Q: What does LAK give for ordered HfSnS3.5Te0.5 [Cm, #8] (remark: doubtful)?
A: The harmonic average of the effective mass of holes over crystal directions is 0.507 m_e.

Experiment gives unstrained CuCl (F-43m) a hole mass of 2 m_e (experimental value from a literature table).
Q: What does r2SCAN+D3(BJ) give for beta-copper(I) chloride (-1.6% uniaxial strain along [1-100])?
A: The harmonic average of the effective mass of holes over crystal directions is 1.090 m_e, the E_strained − E_unstrained is 0.369 meV/atom and the uniaxial stress (+ tensile, − compressive) is -0.394 GPa.